Compound	Space group	System	Functional	Remark	Result	experiment
cesium tetrabromomercurate	P2₁	at the lattice parameters of Cs₂HgI₄	PBEsol	-	mean distance to the nearest neighbour 2.930 Å; mean distance from the Br site to its first shell of neighbours 2.642 Å	-
AgAl₃	Cmmm	-	r²SCAN	doubtful	mean Fermi velocity 10.95 10⁵ m/s	-
LTO La₂NiO₄	-	-	PBE+U	-	largest spin moment on one atom 1.720 μB	ordered moment = 1.7 μB (for Ni, roughly, by neutron diffraction)
zincblende silicon carbide	-	-	BLYP	doubtful: it includes the strain energy of another functional's geometry	formation energy -0.28 eV per atom	formation enthalpy = -62.7 kJ/mol (3C, 298 K)
Ge₃Si₃N₈	Pm	-1.6% (001) biaxial strain	PET-OMAD-S (machine-learned potential)	-	energy relative to the unstrained cell 7.098 meV/atom; mean in-plane stress, positive in tension -6.306 GPa	-
PtNi₃GeSi	P3m1	-	revPBE	-	density of states within about 0.2 eV of the Fermi level 0.550 states/eV per atom	-
ZrHf₃Si₄	Pc	-	PBEsol	-	volume 16.8 Å³ per atom	-
β-silicon nitride	-	-	HSE06	-	calculated band gap 5.71 eV	Si3N4 (amorphous): band gap = 5.0 eV (approximate value)
WVS₄	P-6m2	-	PBE+D3(BJ)	-	volume 16.9 Å³ per atom	-
MgB₂C₂	Pnnm	-	PBE	-	volume 9.5 Å³ per atom	-
Mo₄CP₂	P-62m	at the lattice parameters of V₄CP₂	PBE	-	density of states within about 0.4 eV of the Fermi level 0.589 states/eV per atom	-
Rb2KAsF6	Fm-3m	-	PBEsol	-	electron effective mass 1.28 electron masses	-